Calculated properties

## Hg3TeSe2 (#36), -3% uniaxial deformation along [001]
PET-OMat-S (machine-learned potential) results
mean atomic volume: 32 A^3/atom

## ZrTiSe4 (#10), (001) in-plane biaxial strain of -3%
DFT-LDA results
mean atomic volume: 21 A^3/atom
experiment: unstrained ZrTiSe4 (P2/m): volume = 23.13 Å³/atom (diffraction)

## CoPd4In3 (P2/m), +0.8% biaxial strain in the (001) plane
r²SCAN results
mean atomic volume: 17 A^3/atom

## Sn4SiCGe4 (#1), (001) in-plane biaxial strain of +0.5%
r²SCAN results
mean atomic volume: 24 A^3/atom

## Cs3FeSe4 (#139)
HSE results
remark: not the ground state
mean atomic volume: 41 A^3/atom

## Ge2S3H2 (#148), (0001) in-plane biaxial strain of +1.5%
rev-vdW-DF2 results
mean atomic volume: 21 A^3/atom

## YRu3AlBi (P-6m2)
HSE results
remark: doubtful
mean atomic volume: 19 A^3/atom

## Na3AuS2 (#155)
r²SCAN results
mean atomic volume: 29 A^3/atom
experiment: Na3AuS2 (R-3c): volume = 23.31 Å³/atom (diffraction)

## Ge6SSe4Te (Cm), at 3 GPa
r²SCAN results
mean atomic volume: 22 A^3/atom

## In2GaAl2P5 (#119)
r²SCAN results
mean atomic volume: 22 A^3/atom

## Ca5Tl4Sn (#123)
MACE-MPA-0 (machine-learned potential) results
mean atomic volume: 29 A^3/atom

## YBrClI (P-1), -0.5% uniaxial strain along [010]
r2SCAN+D3(BJ) results
mean atomic volume: 30 A^3/atom

## Ti3GaC (#221), (001) in-plane biaxial strain of +1.5%
vdW-DF results
mean atomic volume: 15 A^3/atom

## K3SbO4 (#218), (001) in-plane biaxial strain of -3%
r²SCAN results
mean atomic volume: 20 A^3/atom

## La2Zr2O7 pyrochlore
HSE12 results
mean atomic volume: 14 A^3/atom
experiment: volume = 14.35 Å³/atom (diffraction)

## HfIrCuIn (#216)
optPBE-vdW results
mean atomic volume: 17 A^3/atom

## C8H14O6S2 (#2)
PBEsol+D3 results
mean atomic volume: 8 A^3/atom
experiment: volume = 9.25 Å³/atom (120 K, diffraction)

## CuZnScSe3 (#8)
MACE-MPA-0 (machine-learned potential) results
mean atomic volume: 24 A^3/atom

## MgAgScSe3 (#8)
mBEEF results
mean atomic volume: 28 A^3/atom

## CuZn7 (Fm-3m)
BEEF-vdW results
mean atomic volume: 15 A^3/atom

## Pt2Si (#139), +1% uniaxial deformation along [110]
r²SCAN results
mean atomic volume: 16 A^3/atom
experiment: unstrained Pt2Si (I4/mmm): volume = 15.49 Å³/atom (diffraction)

## Ni4CuSn2Sb (I4/mmm)
PET-OMat-S (machine-learned potential) results
mean atomic volume: 17 A^3/atom

## Bi3O4I (#123)
AM05 results
mean atomic volume: 19 A^3/atom

## CdHfSi2O7 (#5)
r²SCAN results
mean atomic volume: 12 A^3/atom

## Na2TlInBr4 (#2)
PET-MAD-S 1.6 (machine-learned potential) results
mean atomic volume: 32 A^3/atom

## Sc2O3 (#61), (100) in-plane biaxial strain of +3.6%
PET-OMAD-S (machine-learned potential) results
mean atomic volume: 12 A^3/atom
experiment: unstrained Sc2O3 (Ia-3): volume = 11.96 Å³/atom (diffraction)

## WC-type MoC
TM results
mean atomic volume: 10 A^3/atom

## Ti2MoCu6 (#191), 4.5 GPa
SCAN+rVV10 results
mean atomic volume: 12 A^3/atom

## Sc2Se2Te (#71), (001) in-plane biaxial strain of +0.5%
GGA-PBEsol results
mean atomic volume: 26 A^3/atom

## beta-acetonitrile (C2H3N), +3% uniaxial deformation along [010]
rVV10 results
mean atomic volume: 10 A^3/atom
experiment: unstrained C2H3N (Cmc21): volume = 10.74 Å³/atom (206 K, diffraction)

## CuAuInAlTe4 (#82)
DFT-LDA results
mean atomic volume: 29 A^3/atom

## Co3Pd5 (#123), (001) in-plane biaxial strain of -3%
r²SCAN results
mean atomic volume: 13 A^3/atom